Simulation summary

AgMoO₆Sr₂ [C2/m], keeping the Ba₂MoAgO₆ lattice / PBEsol / density of states within about 0.2 eV of the Fermi level: 0.479 states/eV per atom
CHf₂Tl [P6₃/mmc], uniaxial strain ε = +1.5% along [0001] / PET-OMAD-S (machine-learned potential) / volume: 17.6 Å³ per atom
RuO4 [C2/c], +2% biaxial strain in the (001) plane / HSE06+D3 / computed band gap: 3.92 eV
Br₂Cl₄Pb₃ [P3̄m1] / HSE06 / computed smallest direct gap: 4.067 eV
C7H9N [C2/c] / rVV10 (remark: without LO-TO splitting) / top optical phonon: 3065 cm⁻¹
As₂O₈SrTi [C2/c] / r2SCAN (remark: doubtful) / mean electron mass: 1.54 electron masses
Ni₂PdZn [P4/mmm] / PBEsol / net moment: 0.27 μB per atom
BrCl₃Sn [Pmn2₁] / r2SCANh / computed band gap: 4.08 eV
HfPtS₈TiZr [P2/m] / SOGGA11 (remark: doubtful: it includes the strain energy of another functional's geometry) / energy of formation: -1.08 eV per atom
AuCeGe [P6₃mc] / r2SCAN / net moment: 0.33 μB per atom
MoP₂ [Cmc2₁], +0.8% (001) biaxial strain / r2SCAN / volume: 14.9 Å³ per atom
Au₄V [I4/m], parallel spin alignment / PBEsol / net moment: 0.34 μB per atom [expt.: Au4V (I4/m): saturation moment per atom 0.2013 μB (pulsed-field magnetization)]